Calculated properties

Formula	Space group	System	Method	Remark	Result	expt.
Gd3Pt2AuIn3	P-62m	-	PBEsol+SOC	-	electronic density of states near the Fermi level (within about 0.2 eV) 0.570 states/eV per atom; largest atomic spin magnetic moment 6.755 Bohr magnetons; maximum absolute local orbital moment 0.045 Bohr magnetons	-
Y3ZrRh4	P4/mmm	+2% biaxial strain in the (001) plane	r2SCAN	-	electronic density of states near the Fermi level (within about 0.2 eV) 0.579 states/eV per atom; average in-plane stress (σxx + σyy)/2 (tensile > 0) 3.214 GPa	-
MgPd3Cu2	P-3m1	(10-10)-plane biaxial strain: +4.5%	HSE06	doubtful: the k-mesh, or the interpolation on it, may be too coarse	electronic density of states near the Fermi level (within about 0.2 eV) 0.163 states/eV per atom	-
Nb4B2PtSe	P-6m2	-	r2SCAN	-	electronic density of states near the Fermi level (within about 0.2 eV) 0.445 states/eV per atom	-
Nb2Cu	P63/mmc	at 10 GPa	r2SCAN	-	electronic density of states near the Fermi level (within about 0.2 eV) 0.815 states/eV per atom	-
Mg3Ni2PdGa3	P-6	+2% uniaxial deformation along [11-20]	HSE06	-	electronic density of states near the Fermi level (within about 0.2 eV) 0.264 states/eV per atom	-
V3B2	P4/mbm	(001)-plane biaxial strain: +1.6%	PBEsol	-	electronic density of states near the Fermi level (within about 0.2 eV) 0.400 states/eV per atom; elastic strain energy 8.252 meV per atom; average in-plane stress (σxx + σyy)/2 (tensile > 0) 8.550 GPa	-
Sr2IrPtSi2	P-4m2	-	mBEEF	-	electronic density of states near the Fermi level (within about 0.2 eV) 0.277 states/eV per atom	-
CoPt7	I4/mmm	(001)-plane biaxial strain: +1.6%	SOGGA	-	electronic density of states near the Fermi level (within about 0.2 eV) 1.387 states/eV per atom; spin polarisation of the electronic states near the Fermi level -24.15 %; largest atomic spin magnetic moment 2.038 Bohr magnetons; elastic strain energy 7.671 meV per atom; average in-plane stress (σxx + σyy)/2 (tensile > 0) 5.195 GPa	-
SrMoS3	Pm-3m	4.5 GPa	PBEsol	-	electronic density of states near the Fermi level (within about 0.2 eV) 0.471 states/eV per atom	-
Fe2AlB2	Cmmm	-	TASK	-	electronic density of states near the Fermi level (within about 0.2 eV) 0.223 states/eV per atom; spin polarisation of the electronic states near the Fermi level -11.18 %; largest atomic spin magnetic moment 1.747 Bohr magnetons	ordered moment 1.22 μB (for Fe, 5 K, SQUID saturation magnetization per Fe atom)
HfCo4Zn2Ge	P4/mmm	-	vdW-DF2	-	electronic density of states near the Fermi level (within about 0.2 eV) 0.466 states/eV per atom	-
Nb7Sn	I4/mmm	(110)-plane biaxial strain: +2.4%	LDA	-	electronic density of states near the Fermi level (within about 0.2 eV) 1.234 states/eV per atom	-
Mn3Ir	I4/mmm	-	optB88-vdW	-	electronic density of states near the Fermi level (within about 0.2 eV) 1.409 states/eV per atom; spin polarisation of the electronic states near the Fermi level 7.75 %; largest atomic spin magnetic moment 0.504 Bohr magnetons	Mn3Ir (phase not stated): ordered moment 2.6 μB (for Mn)
Co4ZnAl3	P4/mmm	constrained to the Co4ZnGa3 lattice	r2SCAN	-	electronic density of states near the Fermi level (within about 0.2 eV) 0.275 states/eV per atom; GH 125.8 GPa; Hill-averaged Young's modulus 306.8 GPa; C11 311.5 GPa; C12 116.1 GPa; C13 118.6 GPa	-
Pd2Fe3Co2	Cm	constrained to the Mn2Fe3Co2 lattice	HSE06	-	electronic density of states near the Fermi level (within about 0.2 eV) 0.313 states/eV per atom; spin polarisation of the electronic states near the Fermi level -44.40 %; largest atomic spin magnetic moment 3.051 Bohr magnetons	-
PtCu	C2	-	PBEsol	doubtful: the k-mesh, or the interpolation on it, may be too coarse	electronic density of states near the Fermi level (within about 0.2 eV) 0.683 states/eV per atom	-
CuAsSe	P2_1/m	constrained to the AgAsSe lattice	r2SCAN	-	electronic density of states near the Fermi level (within about 0.2 eV) 0.152 states/eV per atom	-
Ni2MnGa	I4/mmm	-	N12	-	electronic density of states near the Fermi level (within about 0.2 eV) 0.574 states/eV per atom; ⟨vF⟩ 3.419 10⁵ m/s; spin polarisation of the electronic states near the Fermi level -20.38 %; largest atomic spin magnetic moment 3.130 Bohr magnetons; MAE per atom (> 0 for easy axis) -0.142 meV per atom; MAE density (easy axis if positive) -1.953 MJ/m³	Ni2MnGa (L2_1, Fm-3m): ordered moment 2.74 μB (for Mn, extrapolated to 0 K by fit, polarised neutron scattering); Ni2MnGa (tetragonal martensite): magnetic anisotropy constant 0.117 MJ/m³ (single crystal, below 276 K)
Os2Fe4GaSn	Amm2	+1.2% biaxial strain in the (010) plane	rVV10	-	electronic density of states near the Fermi level (within about 0.2 eV) 0.994 states/eV per atom; spin polarisation of the electronic states near the Fermi level -9.33 %; largest atomic spin magnetic moment 2.192 Bohr magnetons	-
YHfGe	P4/nmm	constrained to the YTiGe lattice	r²SCAN+SOC	-	electronic density of states near the Fermi level (within about 0.2 eV) 0.697 states/eV per atom	-
HfTi3C3Si	R3m	+1% uniaxial strain along [0001]	revTPSS	-	electronic density of states near the Fermi level (within about 0.2 eV) 0.304 states/eV per atom	-
UCu2Si2	I4/mmm	-	HSEsol	-	electronic density of states near the Fermi level (within about 0.2 eV) 0.327 states/eV per atom; spin polarisation of the electronic states near the Fermi level 54.20 %; largest atomic spin magnetic moment 2.407 Bohr magnetons	ordered moment 2 μB (for U, neutron powder diffraction)
dhcp Al	-	(0001)-plane biaxial strain: +0.75%	PBEsol	-	electronic density of states near the Fermi level (within about 0.2 eV) 0.399 states/eV per atom; ⟨vF⟩ 12.96 10⁵ m/s; elastic strain energy 1.113 meV per atom; average in-plane stress (σxx + σyy)/2 (tensile > 0) 1.314 GPa	-